DFT results

Within RPBE, Si (P43212) is found to have a volume of 18.8 Å³ per atom. Measurements on Si (Fd-3m) find a volume of 20.02 Å³/atom (300 K, diffraction).
cubic AsNb (Fm-3m, no. 225) was studied in LDA, where its volume equals 17.4 Å³ per atom. Experimentally, AsNb (I41md) has a volume of 17.39 Å³/atom (diffraction).
Within PBE, orthorhombic As3Ga2In4Sb3 (Amm2, no. 38) is found to have a volume of 26.2 Å³ per atom.
tetragonal NiPt2Ru (P4/mmm, no. 123) (uniaxial strain ∥ [110]: -2.4%) was studied in PBE, where its volume equals 13.9 Å³ per atom.
Within PET-OMat-S (machine-learned potential), orthorhombic InNbV2 (Ama2, no. 40) is found to have a volume of 16.7 Å³ per atom.
monoclinic N3Ta5W (Cm, no. 8) (-1% (100) biaxial strain) was studied in PBE, where its volume equals 13.1 Å³ per atom.
trigonal Bi2SbSe3 (P-3m1, no. 164) was studied in LDA, where its volume equals 25.8 Å³ per atom.
spinel CdIn2Se4 (Fd-3m, no. 227) was studied in PET-OMat-S (machine-learned potential), where its volume equals 27.7 Å³ per atom.